LDA predicts that Cu4SnSiS6 (Cm) (-3.6% biaxial strain in the (001) plane, other dimensions held) has a calculated E$_{g}$ (direct) of 0.514 eV. Experimentally, unstrained Cu2Sn0.5Si0.5S3 (alloy, Cc) has a band gap of 1.4 eV.